First-principles data

Cu2O7Sr4 (P2_1/c, monoclinic) by DD-r2SCANH with spin-orbit coupling => theoretical band-gap energy 2.2 eV
rock-salt MgS (Fm-3m), temperature: 300 by HSE06 => κph at 300 K along the most thermally conductive direction, from the BTE at the HSE06 level 15.74 W/(m K), mean phonon thermal conductivity κph at 300 K for isotopically pure material (Boltzmann transport, HSE06) 16.46 W/(m K), 4-phonon scattering normalised by total scattering for heat-transporting modes at 300 K (phonon Boltzmann equation, HSE06 hybrid DFT) 20.6 %, phonon mean free path at 50% cumulative lattice thermal conductivity at 300 K (BTE, HSE06) 17.1 nm, a-axis lattice thermal conductivity at 300 K (BTE, HSE06) 15.74 W/(m K), κL along b at 300 K (BTE, HSE06) 15.74 W/(m K)
In2K2O6Pb (C2/m, monoclinic) by strained cells' stresses (r2SCAN) => longitudinal (P-wave) modulus fed into AMSET 125 GPa
GeInSe3(0001) surface (R-3, rhombohedral) by r2SCAN+rVV10 => E_surf 0.1 J/m^2
CrFeO6Y2 (P2_1/c, monoclinic) by r2SCAN, calibrated => Fe-57 chemical isomer shift 0.50 mm/s
CsO3Sb (Fd-3m, cubic) by HSE06 => theoretical smallest direct band-gap energy Eg,dir 1.94 eV
iron(III) sulphate(01-12) surface (R-3, rhombohedral) by r2SCAN+U (remark: may be polar) => E_surf 0.9 J/m^2
BiSc3Te2 (R-3m, rhombohedral) by r2SCAN+D4 => theoretical density 6.39 g/cm3, E_hull (compound itself excluded from the hull) 5 meV atom⁻¹, DOS at EF 0.44 per eV per atom
InSiP (Imm2) by r2SCAN+rVV10 => atomic volume 23 Å³/atom
CdZn3S4 (P-43m) by HSE06 => theoretical band-gap energy 2.9 eV; vs expt.: Cd0.25Zn0.75S (alloy, P63mc): band gap 3.2 eV (film, optical absorption)
PbCu2SiS4 (P3221) by HSE06+D3 => theoretical band-gap energy 2.3 eV; vs expt.: PbCu2SiS4 (α, trigonal): band gap 1.69 eV
HgSSeZn (R3m, rhombohedral) by HSE06 => theoretical smallest direct band-gap energy Eg,dir 1.23 eV